NiO8Cl2 [R-3, no. 148], two-dimensional (2D) nanosheet, 1 ML / rev-vdW-DF2 / net magnetic moment μ 0.18 μB per atom
bcc Fe [Im-3m], (111) surface, 4.9 Å film / GGA-PBEsol / net magnetic moment μ 2.67 μB per atom
TaTiO4 [P21/c, no. 14] / GGA-PBEsol / net magnetic moment μ 0.15 μB per atom
C38-type manganese aluminum germanide / PW91 / net magnetic moment μ 0.58 μB per atom; vs measured: saturation moment per atom 0.567 μB (Cu2Sb type)
Fe2Ni3, (001) film, about 13 Å thick ({110} on the underlying cubic axes) / AM05 / net magnetic moment μ 1.50 μB per atom
europium iron arsenide (EuFe2As2) [I4/mmm, no. 139], (101) face, film 7.4 angstroms in thickness / GGA-PBEsol / net magnetic moment μ 1.81 μB per atom
cobalt (Co), (111)-oriented film, ≈8-Å-thick layer / PW91 / net magnetic moment μ 1.66 μB per atom
Al2NiCo, (110)-oriented film, ≈10-Å-thick layer / DFT-LDA / net magnetic moment μ 0.01 μB per atom
VSnSe4 [P2/m] / vdW-DF-cx / net magnetic moment μ 0.12 μB per atom
CrNaSe2 [R-3m, no. 166], (11-20) face, film 7.3 angstroms in thickness / GGA-PBE / net magnetic moment μ 0.75 μB per atom
PdMnGe [P-62m, no. 189] / r²SCAN / net magnetic moment μ 1.17 μB per atom; vs measured: saturation moment per atom 1.167 μB (powder, 6 K, saturation magnetization)
CoFe2 [Fmmm, no. 69], (001) face, film 12.1 angstroms in thickness / GGA-PBE / net magnetic moment μ 2.34 μB per atom
CoFeNbSi [F-43m, no. 216], (110) face, film 4.1 angstroms in thickness / DFT-LDA / net magnetic moment μ 0.00 μB per atom
Au3Ti [I4/mmm, no. 139], (100) face, film 8.5 angstroms in thickness / GGA-PBEsol / net magnetic moment μ 0.07 μB per atom
NiPd [Pmmn, no. 59], (100) face, film 5.4 angstroms in thickness / vdW-DF-cx / net magnetic moment μ 0.56 μB per atom
Heusler FeCo2Ge, (110) face, film 6.0 angstroms in thickness / GGA-PBEsol / net magnetic moment μ 1.23 μB per atom